DFT results

According to DFT-r2SCAN, AlSc2InN4 (space group P2/m) has a volume of 11.0 Å³/atom.
According to DFT-r2SCAN, monoclinic Pt2CuAgGa4 (space group Pm, monoclinic) (at the lattice parameters of Pt2AgAuGa4) has a density of states within about 0.2 eV of the Fermi level of 0.285 states/eV per atom.
According to SCAN, tetragonal Nb3Co4Al (space group P4/mmm, tetragonal) has a density of states within about 0.2 eV of the Fermi level of 0.537 states/eV per atom.
At the DFT-r2SCAN level, monoclinic Ta8NbV5 (space group Pm, monoclinic) (-3% [100] uniaxial strain) shows a density of states within about 0.4 eV of the Fermi level of 1.372 states/eV per atom, an energy relative to the unstrained cell of 4.584 meV/atom and a uniaxial stress, positive in tension of -2.812 GPa.
At the rVV10 level, C6H6Br2As2O (space group P-1) shows a density of 2.671 g/cm³, a mean distance to the nearest neighbour of 1.423 Å, a lattice constant b of 8.701 Å, a lattice constant c of 8.886 Å and a mean distance from the As site to its 2 nearest neighbours of 1.743 Å.
At the DFT-HSE06 level, monoclinic La2Hf2O7 (lanthanum hafnate) (space group P2_1, monoclinic) shows a calculated band gap of 5.87 eV. Measurements on La2Hf2O7 (pyrochlore, Fd-3m) find an optical gap of 5.55 eV (film, indirect, annealed at 950 C, transmittance Tauc plot).
According to DFT-HSE06, NaLaIn2I6 (space group R3) has a calculated band gap of 3.43 eV.
According to DFT-r2SCAN, Cs2AuH5 (space group I4mm) (-3% biaxial strain in the (001) plane, other dimensions held) has an electron effective mass of 0.70 m_e.
According to DFT-HSE06, monoclinic Ag2Cr2SnS6 (space group C2, monoclinic) has a largest spin moment on one atom of 3.033 μB.
According to SOGGA, monoclinic Mg2SbN3 (space group C2/c, monoclinic) has a volume of 12.7 Å³/atom.
At the DFT-r2SCAN level, trigonal SrCaCu2As2 (space group P-3m1, trigonal) (-1.5% [0001] uniaxial strain) shows a mean transverse strain of 0.238 %.
At the DFT-r2SCAN level, hexagonal Zr3InN2 (space group P6_3/mmc, hexagonal) (under 4 GPa) shows a change in volume of -2.222 %.
According to DFT-r2SCAN, orthorhombic Fe2AlB2 (space group Cmmm, orthorhombic) has a magnetic moment of 0.59 μB/atom. In experiments on it, the net moment is 0.48 μB/atom (at 2 K, by magnetometry, on a single crystal).
According to DFT-HSE06, WRhCoCu (space group F-43m) has a formation energy of 0.03 eV/atom.
According to WC, cubic Ba2PtNiO6 (space group Fm-3m, cubic) has a density of states within about 0.2 eV of the Fermi level of 0.715 states/eV per atom, a spin polarisation near the Fermi level of -76.13 % and a largest spin moment on one atom of 1.658 μB.
According to DFT-PBEsol, tetragonal Co2Pd2Ni (space group I4mm, tetragonal) has a bulk modulus of 219 GPa.